First-principles data

When rhombohedral Ga7P3Bi2Sb2 (space group R3m) is calculated with DFT-PBEsol (remark: without LO-TO splitting), the maximum zone-center phonon frequency (no LO-TO splitting) is 345 cm⁻¹.
When cubic PdOsAs (space group F-43m) is calculated with DFT (r2SCAN) (remark: without LO-TO splitting), the maximum zone-center phonon frequency (no LO-TO splitting) is 239 cm⁻¹.
When tetragonal Al2Ga2In3Sb7 (space group I-4m2) is calculated with DFT-PBEsol (remark: without LO-TO splitting), the maximum zone-center phonon frequency (no LO-TO splitting) is 315 cm⁻¹.
When rhombohedral GaVF6 (space group R-3) ((0001)-plane biaxial strain: +0.75%) is calculated with SevenNet-l3i5 (machine-learned potential) (remark: without LO-TO splitting), the maximum zone-center phonon frequency (no LO-TO splitting) is 640 cm⁻¹.
We ran Stillinger-Weber (force field) on trigonal Zn2Cd2SeTe3 (space group P3m1) (remark: without LO-TO splitting) and found that its maximum zone-center phonon frequency (no LO-TO splitting) is 290 cm⁻¹.
When SrPb2SnTe4 (space group P4/mmm) is calculated with hybrid DFT (HSE06) (remark: without LO-TO splitting), the maximum zone-center phonon frequency (no LO-TO splitting) is 140 cm⁻¹.
When monoclinic ZnSn2PbS4 (space group Cm) ((100)-plane biaxial strain: -1.5%) is calculated with DFT (r2SCAN) (remark: without LO-TO splitting), the maximum zone-center phonon frequency (no LO-TO splitting) is 324 cm⁻¹.
We ran hybrid DFT (HSE06) on orthorhombic AlAuInSc (space group Pmmm) (cell parameters taken from ScInGaAl) (remark: without LO-TO splitting) and found that its maximum zone-center phonon frequency (no LO-TO splitting) is 284 cm⁻¹.
We ran PET-OMat-S (machine-learned potential) on monoclinic BiSn6Au3Sb2 (space group C2/m) (uniaxial [001] strain of -1.5%) (remark: without LO-TO splitting) and found that its maximum zone-center phonon frequency (no LO-TO splitting) is 119 cm⁻¹.
We ran PET-OMAD-S (machine-learned potential) on rhombohedral HfSeH2 (space group R3m) (remark: without LO-TO splitting) and found that its maximum zone-center phonon frequency (no LO-TO splitting) is 1394 cm⁻¹.
When rhombohedral AlInN2 (space group R-3m) (pressurized to 12 GPa) is calculated with DFT-PBEsol (remark: without LO-TO splitting), the maximum zone-center phonon frequency (no LO-TO splitting) is 653 cm⁻¹.
When PbCaF4 (space group I41/amd) is calculated with hybrid DFT (HSE06) (remark: without LO-TO splitting), the maximum zone-center phonon frequency (no LO-TO splitting) is 359 cm⁻¹.
We ran SG4 on tetragonal Ir2YCa (space group P4/mmm) (remark: without LO-TO splitting) and found that its maximum zone-center phonon frequency (no LO-TO splitting) is 263 cm⁻¹.
We ran PBEsol+D3(BJ) on tetragonal Mg4RbP2As (space group P4/mmm) (uniaxial [100] strain of +2.4%) (remark: without LO-TO splitting) and found that its maximum zone-center phonon frequency (no LO-TO splitting) is 368 cm⁻¹.
When tetragonal AlZnPdRh (space group P4mm) (pressurized to 3 GPa) is calculated with HISS (remark: without LO-TO splitting), the maximum zone-center phonon frequency (no LO-TO splitting) is 351 cm⁻¹.
Experimentally, MgSiO3 (R-3) at ambient pressure has a highest zone-centre phonon of 802 cm⁻¹ (powder, 293 K, Raman spectroscopy). When high-pressure clinoenstatite (MgSiO3) (space group C2/c) (pressurized to 4 GPa) is calculated with DFT-PBEsol (remark: without LO-TO splitting), the maximum zone-center phonon frequency (no LO-TO splitting) is 1068 cm⁻¹.
We ran PET-OMat-S (machine-learned potential) on rhombohedral Zn3SnSe4 (space group R3m) (remark: without LO-TO splitting) and found that its maximum zone-center phonon frequency (no LO-TO splitting) is 208 cm⁻¹.
When cubic SnIrScMg (space group F-43m) is calculated with PET-OMat-S (machine-learned potential) (remark: without LO-TO splitting), the maximum zone-center phonon frequency (no LO-TO splitting) is 289 cm⁻¹.
Experimentally, InN (F-43m) has a highest zone-centre phonon of 457 cm⁻¹ (film, Raman scattering). We ran hybrid DFT (HSE06) on rock-salt InN (space group Fm-3m) (remark: without LO-TO splitting) and found that its maximum zone-center phonon frequency (no LO-TO splitting) is 280 cm⁻¹.
When tetragonal In3AlMg2Y6 (space group I4mm) (cell parameters taken from Y6Zn2AlIn3) is calculated with DFT (r2SCAN) (remark: without LO-TO splitting), the maximum zone-center phonon frequency (no LO-TO splitting) is 260 cm⁻¹.
We ran vdW-DF3-opt1 on Ca2Ag (space group I4/mcm) (remark: without LO-TO splitting) and found that its maximum zone-center phonon frequency (no LO-TO splitting) is 180 cm⁻¹.
We ran hybrid DFT (HSE06) on H-phase AlTi2N (uniaxial [1-100] strain of +1%) (remark: without LO-TO splitting) and found that its maximum zone-center phonon frequency (no LO-TO splitting) is 618 cm⁻¹.
When trigonal HgB2C8N8 (space group P-3m1) ((0001)-plane biaxial strain: -3%) is calculated with HSE06+D3 (remark: without LO-TO splitting), the maximum zone-center phonon frequency (no LO-TO splitting) is 2430 cm⁻¹.
We ran rVV10 on monoclinic IBr (space group P2_1/c) (pressurized to 1 GPa) (remark: without LO-TO splitting) and found that its maximum zone-center phonon frequency (no LO-TO splitting) is 200 cm⁻¹.
We ran DFT (r2SCAN) on tetragonal SnNi8 (space group I4/mmm) (remark: without LO-TO splitting) and found that its maximum zone-center phonon frequency (no LO-TO splitting) is 277 cm⁻¹.
We ran DFT (r2SCAN) on Mg2CdN2 (space group C2/m) (on the lattice of Mg2ZnN2) (remark: without LO-TO splitting) and found that its maximum zone-center phonon frequency (no LO-TO splitting) is 751 cm⁻¹.
We ran DFT-PBEsol on triclinic YCdRbBr5Cl (space group P1) (+2% [001] uniaxial strain, lateral dimensions fixed) (remark: without LO-TO splitting) and found that its maximum zone-center phonon frequency (no LO-TO splitting) is 246 cm⁻¹.
When pyrite-type GeN2 (space group Pa-3) is calculated with DFT (LDA) (remark: without LO-TO splitting), the maximum zone-center phonon frequency (no LO-TO splitting) is 1031 cm⁻¹.
When trigonal AlGa2PSb2 (space group P3m1) is calculated with hybrid DFT (HSE06) (remark: without LO-TO splitting), the maximum zone-center phonon frequency (no LO-TO splitting) is 357 cm⁻¹.
When trigonal ZnVCaF6 (space group P312) is calculated with MACE-MPA-0+D3(BJ) (machine-learned potential) (remark: without LO-TO splitting), the maximum zone-center phonon frequency (no LO-TO splitting) is 432 cm⁻¹.
We ran DFT (r2SCAN) on orthorhombic Al4P3As (space group Amm2) (remark: without LO-TO splitting) and found that its maximum zone-center phonon frequency (no LO-TO splitting) is 431 cm⁻¹.
We ran DFT-PBEsol on Sc4S4TeSe (space group C2/m) (remark: without LO-TO splitting) and found that its maximum zone-center phonon frequency (no LO-TO splitting) is 337 cm⁻¹.